Computed values

Task: estimate the PBE result for Ti4H5 in P-42m (+3% biaxial strain in the (001) plane).
Answer: unit cell dimension a 4.368 Å, c 4.388 Å, calculated density 3.898 g/cm³, average nearest-neighbor distance 1.896 Å, min. Ti–1NN distance 1.887 Å and first-shell Ti bond distance (max.) 1.940 Å

Q: What does PBEsol give for Sc3Zn2CdGa3O12 in Cm (-3% uniaxial strain along [010])?
A: The unit cell dimension a is 5.792 Å, the lattice parameter b is 9.607 Å, the c is 8.873 Å, the calculated density is 5.378 g/cm³, the average nearest-neighbor distance is 1.972 Å and the min. Zn–1NN distance is 1.939 Å.

Q: What does PBE give for ErHf₄Fe₅Sn₅ in R3m, no. 160?
A: The unit cell dimension a is 4.415 Å and the c is 54.55 Å.

Task: estimate the PBEsol result for Ru₂IrNi₂Al₅ in P4mm, no. 99 (+0.75% biaxial strain parallel to (001)).
Answer: unit cell dimension a 2.990 Å, c 14.30 Å, calculated density 8.395 g/cm³, average nearest-neighbor distance 2.529 Å, min. Al–1NN distance 2.486 Å and first-shell Al bond distance (max.) 3.024 Å

Task: estimate the r2SCAN result for eta′-Cu₆Sn₅ (-1.5% biaxial strain parallel to (001)).
Answer: unit cell dimension a 10.83 Å, lattice parameter b 7.172 Å, c 9.942 Å, calculated density 8.470 g/cm³, average nearest-neighbor distance 2.571 Å and min. Cu–1NN distance 2.491 Å
Measurements on Cu6Sn5 (C2/c) find a = 11.022, b = 7.282, c = 9.827 Å (on the paper's own axes). Measurements on unstrained Cu6Sn5 (η, P63/mmc) find a density of 8.28 g/cm³ (298 K).

Task: estimate the PBE result for KAlMo₂O₈ (potassium aluminium molybdate) in P-3m1, no. 164.
Answer: unit cell dimension a 5.609 Å, c 7.330 Å, calculated density 3.209 g/cm³, average nearest-neighbor distance 1.879 Å, min. K–1NN distance 2.967 Å and first-shell K bond distance (max.) 3.799 Å
Experiment gives KAlMo2O8 (P-3m1) a = 5.545, c = 7.07 Å (X-ray diffraction) and a density of 3.42 g/cm³ (directly measured density).

Task: estimate the PBE+U result for Lu₂MnO₄ in P4/ncc, no. 130.
Answer: unit cell dimension a 7.914 Å and c 5.857 Å

Q: What does r2SCAN give for InScO₃ in P3m1, no. 156 (-2.4% biaxial strain parallel to (11-20))?
A: The unit cell dimension a is 3.344 Å, the c is 5.820 Å, the calculated density is 5.979 g/cm³, the average nearest-neighbor distance is 2.104 Å, the min. O–1NN distance is 2.002 Å and the first-shell O bond distance (max.) is 2.896 Å.

Task: estimate the LDA result for TiNbCu₄ in F-43m, no. 216.
Answer: unit cell dimension a 6.748 Å, calculated density 8.537 g/cm³, average nearest-neighbor distance 2.522 Å, min. Ti–1NN distance 2.798 Å and first-shell Ti bond distance (max.) 2.922 Å

Q: What does PBEsol give for rock-salt indium mononitride?
A: The unit cell dimension a is 4.641 Å, the calculated density is 8.561 g/cm³, the average nearest-neighbor distance is 2.320 Å, the min. N–1NN distance is 2.320 Å and the first-shell N bond distance (max.) is 2.320 Å.
Experimentally, InN (hexagonal, P63mc) has a density of 6.88 g/cm³ (298 K).

Task: estimate the r2SCAN result for Ge₂Sb₂S₅ in Cm, no. 8 (uniaxial strain ε = +0.8% along [001]) (remark: doubtful: the cells may differ in a second way, such as a distortion that only some of them made, so their differences needn't come from the stated change).
Answer: unit cell dimension a 12.47 Å, calculated density 4.213 g/cm³, average nearest-neighbor distance 2.469 Å, min. Ge–1NN distance 2.364 Å, first-shell Ge bond distance (max.) 3.292 Å and mean ε_trans -0.333 %

Task: estimate the PBEsol result for MnN₂O₆ in Pa-3, no. 205.
Answer: unit cell dimension a 7.644 Å, calculated density 2.661 g/cm³, average nearest-neighbor distance 1.361 Å, min. N–1NN distance 1.260 Å and first-shell N bond distance (max.) 1.260 Å
In experiments on it, a = 7.527 Å (diffraction). In experiments on MnN2O6 (phase not stated), the density is 2.2 g/cm³.

Q: What does PBEsol give for AgGaTe2 in I-42d?
A: The unit cell dimension a is 6.271 Å, the c is 12.14 Å, the calculated density is 6.023 g/cm³ and the average nearest-neighbor distance is 2.663 Å.
When AgGaTe2 (I-42d) is measured, a = 6.301, c = 11.96 Å (chalcopyrite, 298 K) and the density is 6.05 g/cm³ (chalcopyrite, X-ray).

Q: What does PBEsol give for NaCdSb in Pnma (-0.8% biaxial strain in the (001) plane)?
A: The unit cell dimension a is 7.864 Å, the lattice parameter b is 4.697 Å, the c is 8.480 Å, the calculated density is 5.453 g/cm³, the average nearest-neighbor distance is 2.974 Å and the min. Cd–1NN distance is 2.866 Å.

Task: estimate the PBE result for PtNi₃Si₄ in R3, no. 146.
Answer: unit cell dimension a 6.560 Å, c 8.000 Å, calculated density 8.077 g/cm³, average nearest-neighbor distance 2.385 Å, min. Pt–1NN distance 2.499 Å and first-shell Pt bond distance (max.) 2.875 Å

Task: estimate the PBE result for MgMnTe₂ in P-4m2, no. 115.
Answer: unit cell dimension a 4.519 Å, c 6.395 Å, calculated density 4.252 g/cm³ and average nearest-neighbor distance 2.747 Å

Q: What does PBE give for InTaO₄ (indium orthotantalate) in Cmmm, no. 65?
A: The unit cell dimension a is 6.833 Å, the lattice parameter b is 7.097 Å, the c is 3.166 Å, the calculated density is 7.783 g/cm³, the average nearest-neighbor distance is 2.023 Å and the min. In–1NN distance is 2.140 Å.

Q: What does PBEsol give for Ge5Si3 in P3m1 (-2.4% uniaxial strain along [11-20])?
A: The unit cell dimension a is 3.942 Å, the c is 12.98 Å, the calculated density is 4.324 g/cm³, the average nearest-neighbor distance is 2.390 Å, the min. Ge–1NN distance is 2.392 Å and the first-shell Ge bond distance (max.) is 2.468 Å.

Task: estimate the PBE result for ZrTi in Pm-3m (at 5 GPa).
Answer: unit cell dimension a 3.364 Å, calculated density 6.066 g/cm³, average nearest-neighbor distance 2.914 Å, min. Ti–1NN distance 2.914 Å, first-shell Ti bond distance (max.) 2.914 Å and volumetric strain -4.715 %

Q: What does PBE give for polarite (BiPd) (-0.5% biaxial strain parallel to (001))?
A: The unit cell dimension a is 8.879 Å, the lattice parameter b is 7.284 Å, the c is 10.83 Å, the calculated density is 11.96 g/cm³, the average nearest-neighbor distance is 2.897 Å and the min. Pd–1NN distance is 2.887 Å.
Measurements on BiPd (Cmc21) find a = 8.707, b = 7.203, c = 10.662 Å (diffraction, on the paper's own axes). Measurements on unstrained BiPd (sobolevskite, P63/mmc) find a density of 11.88 g/cm³ (X-ray density).

Q: What does PBEsol give for HfTiN₂O in Cm, no. 8?
A: The unit cell dimension a is 13.21 Å, the lattice parameter b is 3.145 Å, the c is 7.846 Å, the calculated density is 8.397 g/cm³, the average nearest-neighbor distance is 2.024 Å and the β (conventional cell) is 100.1 deg.

Q: What does PBEsol give for Zn2AsI in R-3m?
A: The unit cell dimension a is 3.888 Å, the c is 19.77 Å, the calculated density is 6.401 g/cm³ and the average nearest-neighbor distance is 2.684 Å.

Task: estimate the PBEsol result for zinc-blende CdSe in F-43m (at 8 GPa).
Answer: unit cell dimension a 5.857 Å, calculated density 6.325 g/cm³, average nearest-neighbor distance 2.536 Å, min. Se–1NN distance 2.536 Å, first-shell Se bond distance (max.) 2.536 Å and volumetric strain -10.99 %
Measurements on CdSe (cubic, F-43m) at ambient pressure find a = 6.05 Å (300 K). Measurements on CdSe (zincblende, F-43m) at ambient pressure find a density of 5.655 g/cm³ (300 K).

Q: What does PBE+U give for La₅Re₃NiO₁₆ in P-1, no. 2?
A: The unit cell dimension a is 5.675 Å, the lattice parameter b is 5.676 Å and the c is 10.24 Å.
When it is measured, c = 10.159 Å (295 K, powder X-ray Rietveld, on the paper's own axes).

Q: What does PBEsol give for baddeleyite-type titanium(IV) oxide in P2₁/c, no. 14 (under 7.5 GPa pressure)?
A: The unit cell dimension a is 4.711 Å, the lattice parameter b is 4.845 Å, the c is 4.915 Å, the calculated density is 4.796 g/cm³, the average nearest-neighbor distance is 1.910 Å and the smallest separation between any titanium atom and another atom is 1.871 Å.
Experimentally, TiO2 (akaogiite, P21/c) at ambient pressure has a density of 4.72 g/cm³.

Task: estimate the PBEsol result for CsLaS₂ in R-3m, no. 166 (+2% biaxial strain parallel to (0001)).
Answer: unit cell dimension a 4.368 Å, c 23.42 Å, calculated density 4.323 g/cm³, average nearest-neighbor distance 3.063 Å, min. Cs–1NN distance 3.516 Å and first-shell Cs bond distance (max.) 3.516 Å
Experimentally, unstrained CsLaS2 (α-NaFeO2 type, R-3m) has a = 4.306, c = 24.08 Å (X-ray diffraction).

Q: What does PBE give for S (elemental sulfur) in P3₂21, no. 154 (remark: doubtful)?
A: The unit cell dimension a is 5.164 Å.

Task: estimate the PBEsol result for AgAl3 in C2/m (-0.8% biaxial strain in the (001) plane).
Answer: unit cell dimension a 18.37 Å, lattice parameter b 2.898 Å, c 4.881 Å, calculated density 4.855 g/cm³, average nearest-neighbor distance 2.755 Å and min. Al–1NN distance 2.746 Å

Task: estimate the PBEsol result for a sheet of WSSe.
Answer: unit cell dimension a 3.208 Å, average nearest-neighbor distance 2.443 Å and vertical distance between the top and bottom atoms 3.243 Å

Q: What does rVV10 give for 1T-chromium diselenide (uniaxial strain ε = +2% along [11-20])?
A: The unit cell dimension a is 3.561 Å, the c is 5.678 Å, the calculated density is 5.526 g/cm³, the average nearest-neighbor distance is 2.510 Å, the min. Se–1NN distance is 2.510 Å and the first-shell Se bond distance (max.) is 2.524 Å.
Experimentally, unstrained CrSe2 (octahedral coordination, P-3m1) has a = 3.399, c = 5.915 Å.

Task: estimate the PBE result for GaAlO3 in R-3 (+1.2% uniaxial strain along [0001]).
Answer: unit cell dimension a 4.923 Å, c 13.57 Å, calculated density 5.062 g/cm³, average nearest-neighbor distance 1.903 Å, min. Ga–1NN distance 1.938 Å and first-shell Ga bond distance (max.) 2.138 Å

Task: estimate the PBE result for Sr2HfZrO6 in Pmna.
Answer: unit cell dimension a 5.844 Å, lattice parameter b 8.206 Å, c 5.850 Å, calculated density 6.404 g/cm³ and average nearest-neighbor distance 2.180 Å